At the r2SCAN level, PtMgO3 (space group #161) (at 300 K) shows a frequency below which heat is carried (50%) of 79 cm-1 and a frequency below which heat is carried (90%) of 159 cm-1.

At the r2SCAN+rVV10 level, Nb3Cs2O5Cl7 (space group #15) (at 300 K) shows a median speed (heat carriers along the best direction) of 2.0 km/s and a median lifetime (heat carriers along the best direction) of 0.69 ps.

According to r2SCAN+U, orthorhombic perovskite CoNdO3 (at 300 K) has a median free path (heat carriers) of 62 nm, a median speed (heat carriers) of 3.2 km/s and a median lifetime (heat carriers) of 18 ps.

According to r2SCAN+rVV10, Sr2TeI2 (space group P-3m1) has a rms displacement at 298 K (Sr, c) of 0.157 Å, a rms displacement at 298 K (Sr, perpendicular to c) of 0.131 Å, a rms displacement at 298 K (Te, c) of 0.140 Å, a rms displacement at 298 K (Te, perpendicular to c) of 0.122 Å, a rms displacement at 298 K (I, c) of 0.144 Å and a rms displacement at 298 K (I, perpendicular to c) of 0.156 Å.

At the r2SCAN+U level, monazite CePO4 (remark: without LO-TO splitting) shows a top optical phonon of 1087 cm⁻¹. When it is measured, the highest zone-centre phonon is 1091 cm⁻¹ (monoclinic (monazite type), powder, infrared spectroscopy).

At the r2SCAN and PBEsol+U level, VTiCrSe4 (space group #8) shows an electronic permittivity of 13.6, an ionic permittivity of 3.43, a refractive index of 3.69, a birefringence of 0.230, a reflectance below the gap of 0.329 and an electronic polarisability of 26.9 Å³ per formula unit.

At the r2SCAN+SOC level, CuYSeS (space group #156) shows a undoped Seebeck coefficient (900 K) of -38 μV/K.

At the r2SCAN level, MnScGaS4 (space group Pnma) (at 600 K) shows a median free path (heat carriers) of 21 nm, a median speed (heat carriers) of 2.8 km/s and a median lifetime (heat carriers) of 6.9 ps.